Calculated properties

monoclinic MoP2 [#12], -2.4% uniaxial strain along [001]; DFT-r2SCAN; computed energy band gap: 0.00 eV [expt.: unstrained MoP2 (orthorhombic Cmc21): band gap 0 eV (metallic, no gap)]
Co4ZnGaN2 [P-6m2]; PBEsol+DMFT; computed energy band gap: 0.00 eV
monoclinic C6H3Cl2NO2 [#11], at 4 GPa; GW (G0W0 from r2SCAN); computed energy band gap: 4.30 eV
tetragonal CuInTe2 [#122], +1% biaxial strain in the (001) plane; PBEsol+D3(BJ) (remark: doubtful: the gap is so narrow that the bands may be crossed or inverted); computed energy band gap: 0.09 eV [expt.: unstrained CuInTe2 (I-42d): band gap 0.96 eV]
monoclinic ordered Zn0.6Cd0.2Hg0.2Se0.2Te0.8 [#6], +3% uniaxial strain along [010], other dimensions held; DFT-HSE06; computed energy band gap: 0.74 eV
tetragonal Co4Cu3 [#139], on the lattice of Co4Pd3; DFT-PBEsol; computed energy band gap: 0.00 eV
chalcopyrite MgP2Si; DFT-HSE06; computed energy band gap: 2.00 eV [expt.: band gap 2.34 eV (chalcopyrite, UV-vis-NIR transmittance)]
Mn2RuC6N6 [P-31m]; DFT-HSE06; computed energy band gap: 4.25 eV
rhombohedral Mo15Se19Sn2 [#167], -3% biaxial strain in the (0001) plane, other dimensions held; mBEEF; computed energy band gap: 0.00 eV
LiMgAsO4 [I-4]; DFT-HSE06; computed energy band gap: 5.92 eV
cubic Ag12W [#204]; DFT-PBEsol; computed energy band gap: 0.00 eV
monoclinic CuNiO2 [#12], spins up-up-down; LDA+U; computed energy band gap: 0.00 eV [expt.: CuNiO2 (phase not stated): band gap 2.4 eV (sol-gel film, grain size 115 nm)]
rhombohedral AlTe6Y3 [#148], at 2 GPa; evGW@r2SCAN; computed energy band gap: 1.17 eV
orthorhombic CaO3Ti; DFT-HSE06; computed energy band gap: 3.89 eV [expt.: band gap 3.62 eV (orthorhombic perovskite, powder, 300 K, UV-vis diffuse reflectance)]
orthorhombic O6Pb2ScTa [#25], on the lattice of Pb2FeTaO6; HSEsol; computed energy band gap: 3.46 eV
orthorhombic CuIn2NaSe4 [#42]; SCAN; computed energy band gap: 0.33 eV
rhombohedral BiS3Sc [#161], +1% biaxial strain in the (0001) plane; vdW-DF2; computed energy band gap: 1.65 eV
C7H8Se [P21], at 0.5 GPa; rVV10; computed energy band gap: 2.87 eV
orthorhombic C2H4S2 [#33], +1.5% shear strain between [010] and [100]; rVV10 (remark: doubtful: the cell may not be fully relaxed); computed energy band gap: 1.84 eV
orthorhombic NO2ScZr [#74]; DFT-PBEsol; computed energy band gap: 0.26 eV
hexagonal CuSnU [#194], +2% biaxial strain in the (0001) plane; DFT-HSE06; computed energy band gap: 0.00 eV [expt.: unstrained CuSnU (CaIn2 type, P63/mmc): band gap 0 eV (a metal, no gap)]
chalcopyrite AgAlS2; WC; computed energy band gap: 1.82 eV [expt.: band gap 3.13 eV (single crystal, room-temperature gap)]
ordered AlSe0.5S0.5, atomically thin sheet; HSE06@PBE; computed energy band gap: 2.76 eV
cubic AgCr2Se4 [#227], spins parallel; DFT-r2SCAN; computed energy band gap: 0.00 eV
K2NiF4-type F4Rb2Zn; DD-PBE0; computed energy band gap: 9.60 eV
hexagonal Cl3Np [#176]; MS0 (remark: doubtful: the run may have ended in a false, metastable or unconverged electronic or spin state); computed energy band gap: 0.00 eV
tetragonal LiO6TiZr2 [#87]; v2-sregTM; computed energy band gap: 0.00 eV
orthorhombic ordered Cd0.75Hg0.25Te [#42], +1.5% uniaxial strain along [110]; DFT-HSE06; computed energy band gap: 1.03 eV [expt.: Cd0.75Hg0.25Te (alloy, F-43m): optical gap 1.15 eV (film, electrodeposited as x = 0.72, annealed at 300 C with Hg loss, optical absorption)]
PbIn2O4 [Fd-3m], on the lattice of CaIn2O4; HSEsol; computed energy band gap: 3.09 eV
hexagonal HfTe2 [#186], -0.8% biaxial strain in the (0001) plane; HSE06+D3(BJ); computed energy band gap: 0.00 eV
GdOH [R-3m], +3% biaxial strain in the (0001) plane; mTASK; computed energy band gap: 4.66 eV
cubic perovskite O3SnSr; DFT-HSE06 (remark: doubtful: two programs disagree under PBEsol); computed energy band gap: 3.16 eV [expt.: O3SnSr (orthorhombic, Pnma): optical gap 3.88 eV (powder, UV-Vis reflectance)]